Crystal  Symmetry  System  Functional  Remark  Result  measured
Zr2TeSSe2  -  atomically thin sheet  PBE  doubtful: the cell and its end members may not have kept one structure  energy of mixing from ZrSSe and ZrTeSe as such sheets 4.426 meV/atom  -
Al6P2AsSb3  Pmm2  neutral Al-on-P antisite (site 2 of 2), 24 atoms per supercell  PBE  doubtful: the moment doesn't fit the electron count, so bands are partly filled on this k-mesh  net spin moment of the cell 0.733 μB; largest spin moment on one atom 0.064 μB  -
magnesium manganese telluride (MgMnTe2)  P3m1  -  PW91+U  -  largest spin moment on one atom 4.586 μB  -
PbCdSSe  R3m  (11-20) surface, 4.2 Å film  BLYP  -  ionization potential 4.99 eV  -
gallium antimonide (GaSb)  -  (110) slab, 4.3 Å thick film  PBEsol  -  electron affinity 3.92 eV  electron affinity = 4.06 eV (single crystal, (110) face, photoelectric threshold minus gap)
hafnium zirconium oxide (HfZrO4)  P21/c  (001) slab, 10.7 Å thick film  vdW-DF2  -  electron affinity 3.28 eV  -
rubidium lanthanum oxide (RbLaO2)  R-3m  S atom occupying an O lattice site, sublattice concentration 1/14  PBE  -  calculated widest gap near the Fermi level 3.415 eV; calculated gap between filled and empty levels 3.415 eV  -
tungsten niobium silicide (WNbSi4)  C2/m  Re atom occupying a Nb lattice site, sublattice concentration 1/6  r2SCAN  doubtful: it includes the strain energy of another functional's geometry  substitution energy 0.03 eV  -
magnesium zinc oxide (Mg3Zn2O5)  I4/mmm  (110) slab, 6.4 Å thick film  B3LYP  -  calculated band gap 4.05 eV  -
GeSi3O8  C2/m  -  rev-vdW-DF2  -  volume 8.4 Å³ per atom  -
BaSrZrTiO6  F-43m  -  PBEsol  -  bulk modulus 173 GPa  -
Cd2SSe  Pm  Bi substituting for Se (site 2 of 4), 1 in 8  PBE  -  lattice constant a 7.047 Å; lattice constant b 4.253 Å; lattice constant c 15.12 Å; mean distance from the doped site to its 4 nearest neighbours 2.855 Å; change in volume per atom 1.764 %  -
aluminum antimonide (AlSb)  -  -  PBE+D3  -  volume 29.6 Å³ per atom  volume = 28.86 Å³/atom (diffraction)
Cd3SSe2(11-20)  P-3m1  7.9 Å thick film  PBEsol  -  electron affinity 4.76 eV  -
Y2Al3As2  C2/m  -  LDA  doubtful: it includes the strain energy of another functional's geometry  formation energy -0.73 eV per atom  -
WMo3S4Te4  Pm  neutral Mo vacancy (site 3 of 3), 24-atom cell, from the pure elements  LDA  doubtful: it includes the strain energy of another functional's geometry  formation energy 4.40 eV  -
SnSiO4  C2221  Bi atom occupying a Sn lattice site, sublattice concentration 1/4  PET-OMat-S (machine-learned potential)  -  substitution energy 2.25 eV  -
zirconium titanium silicide (ZrTiSi4)  F222  neutral Ti-on-Zr antisite, 36-site supercell, all Δμ = 0 relative to the elemental phases  PET-OMat-S (machine-learned potential)  -  formation energy -0.10 eV  -
zinc gold germanide (ZnAuGe2)  Pmn21  -  PBE  -  density of states within about 0.2 eV of the Fermi level 0.405 states/eV per atom  -
GeS(11-20)  R3m  5.6 Å thick film  PBEsol  -  ionization potential 4.72 eV  GeS (orthorhombic layered, Pnma): ionisation energy = 5.74 eV (XPS)
zinc chloride (ZnCl2)  R-3m  atomically thin sheet, 4-layer stack  PBE+D3(BJ)  -  mean distance to the nearest neighbour 2.469 Å; height between the outermost atoms 20.28 Å; mean spacing of the layers 5.842 Å  -
titanium ruthenium germanide (TiRuGe)  P4/nmm  (001) slab, 6.1 Å thick film  PBE  doubtful  density of states within about 0.2 eV of the Fermi level 0.245 states/eV per atom  -
MnBi2S2Te2  R3m  -  LDA  -  volume 25.6 Å³ per atom  -
CuNiTe2  -  (10-10) film, about 7 Å thick, with Se for the outermost Te  PBE  -  work function 5.09 eV  -
potassium silver aluminum fluoride (KAgAlF5)  Pmmm  -  PBEsol  -  formation energy -2.72 eV per atom  -
Ge2N2O(010)  Cc  8.1 Å thick film  PBE  doubtful: it includes the strain energy of another functional's geometry  surface energy 1.39 J/m²  -
theta-Al2O3(001)  -  11.0 Å thick film  PBE  -  surface energy 1.41 J/m²  Al2O3 (phase not stated): mean surface energy = 0.905 J/m² (polycrystal)
Ga2PAs(11-20)  P3m1  7.8 Å thick film  PBE0@PBE  -  electron affinity 3.22 eV  -
rutile RhO2  -  -  LDA  -  density of states within about 0.4 eV of the Fermi level 0.570 states/eV per atom  -
tungsten iridium oxide (WIrO4)  Cmmm  -  PBE  without LO-TO splitting  highest zone-center phonon frequency 717 cm⁻¹  -
Mg8SiGe3  Pm-3m  -  PBE  -  bulk modulus 52 GPa  -
MgZnO2  P4/mmm  In substituting for Zn, under +3% of biaxial strain in the (001) plane, 1 in 8  PBE  -  lattice constant a 3.131 Å; lattice constant c 4.276 Å; mean distance from the doped site to its 6 nearest neighbours 2.221 Å; change in volume per atom 2.256 %  -